First-principles data

According to OFR2, LiSePS (Pm) has a formation energy from the elements of -0.63 eV atom⁻¹.
According to r²SCAN+D3(BJ), a 2D sheet of TaNbCSe$_2$ has a unit cell dimension a of 3.321 Å, a ⟨d$_{NN}$⟩ of 2.387 Å and a thickness between the outermost atoms of 5.870 Å.
At the DFT-LDA level, Mg$_2$PtCu$_3$ (R$\bar{3}$m) shows a mean density of states in a window of roughly ±0.4 eV centred on E$_F$ of 0.293 states/eV per atom.
At the PET-MAD-S 1.6 (machine-learned potential) level, Ta$_3$Nb$_3$Pt$_2$ (R32) (superlattice period 1 + 1) shows a Debye temperature from elastic wave velocities of 223.9 K.
According to r²SCAN+D3(BJ), HfTiS$_4$ (P$\bar{3}$m1) (superlattice period 4 + 4) has an average electron effective mass of 1.09 m_0.
According to PET-MAD-S 1.6 (machine-learned potential), YCu$_3$AsP (P3m1) (superlattice period 1 + 1) has a highest phonon frequency at q = 0 for the cell used in the calculation of 263.1 cm^-1.
According to r2SCAN meta-GGA, Hf$_2$Zr$_2$CN$_2$ (I$\bar{4}$m2) (superlattice period 1 + 1) has a cell volume per atom of 13.8 Å³ per atom.
At the mTASK level, Sn$_2$CdGeSeSTe$_2$ (Pm) (superlattice period 1 + 1) shows a mean density of states in a window of roughly ±0.4 eV centred on E$_F$ of 0.116 states/eV per atom.
At the SevenNet-0 (machine-learned potential) level, Eu$_2$Li$_2$Te$_2$HF (P2$_1$/m) (superlattice period 2 + 2) shows a cell volume per atom of 21.2 Å³ per atom.
According to PET-OMat-S (machine-learned potential), Ni$_4$In$_3$Sn$_3$ (P2/m) (superlattice period 1 + 1) has a Voigt–Reuss–Hill shear modulus of 31.42 GPa, an aggregate Young's modulus Y (VRH) of 84.51 GPa, a Poisson's ratio (Hill) of 0.345, a speed of sound (longitudinal, polycrystalline) of 3.973 km/s, a transverse elastic wave velocity in the polycrystal of 1.932 km/s and a Debye temperature from elastic wave velocities of 244.6 K.
At the r2SCAN meta-GGA level, CoNiSi$_2$ (P2$_1$) shows an average distance d$_{avg}$ from Ni to the 13 nearest atoms of 2.529 Å.
At the PET-OMAD-S+D3(BJ) (machine-learned potential) level, SrCaMo2O8 (I-4) (1 + 1 superlattice) shows a compression modulus of 81 GPa.
At the HSE06 hybrid DFT level, Y$_2$FeAg (P4/mmm) shows a calculated electronic band gap of 0.00 eV.
According to r2SCAN meta-GGA, oP10-CrB$_4$ has a cell volume per atom of 7.3 Å³ per atom. When CrB4 (Immm) is measured, the volume is 7.48 Å³/atom (293 K, diffraction).
At the r²SCAN-L level, Mg$_4$NiPdAl$_2$ (P$\bar{6}$m2) (superlattice period 1 + 1) shows a mean density of states in a window of roughly ±0.4 eV centred on E$_F$ of 0.345 states/eV per atom.
At the DFT-LDA level, AgAuCu$_2$Co$_2$Sn$_2$ (Pmmm) (superlattice period 2 + 2) shows a mean density of states in a window of roughly ±0.4 eV centred on E$_F$ of 0.792 states/eV per atom, a spin polarization ratio near the Fermi energy of -21.36 % and a maximum spin magnetic moment on a single atom of 0.593 μB.
At the HSE06 hybrid DFT level, a 2D sheet of Pb$_2$Bi$_2$S$_5$ (2L, parallel, top-layer S over bottom-layer Bi) shows a calculated E$_g$ (direct) of 1.359 eV.
At the HSE06 hybrid DFT level, LaSc$_3$As$_4$ (Cmmm) shows a calculated electronic band gap of 0.00 eV.
At the r2SCAN meta-GGA level, CuPdAu2Ni2Sn4 (P3m1) (1 + 1 superlattice) shows a calculated electronic band gap of 0.00 eV.
According to MACE-MPA-0 (machine-learned potential), Rh2BiSbS2 (P21) (4 + 4 superlattice) has a cell volume per atom of 19.4 Å³ per atom.
At the GGA-PBEsol level, LaCoNi (Imma) shows a unit cell dimension a of 3.934 Å, a unit-cell parameter b of 8.115 Å, a lattice parameter c of 6.824 Å, a ρ$_{calc}$ of 7.821 g/cm^3, a ⟨d$_{NN}$⟩ of 2.506 Å and an average distance d$_{avg}$ from Ni to the 3 nearest atoms of 2.305 Å.
At the r2SCAN meta-GGA level, CoRhIn$_4$ (Pmmm) (superlattice period 2 + 2) shows a formation energy from the elements of -0.18 eV atom⁻¹.
At the AM05 level, Cr4AlGa (P4/mmm) (1 + 1 superlattice) shows a formation energy from the elements of -0.10 eV atom⁻¹.
At the EAM (force field) level, MoWAl10 (P321) (2 + 2 superlattice) shows a cell volume per atom of 17.0 Å³ per atom.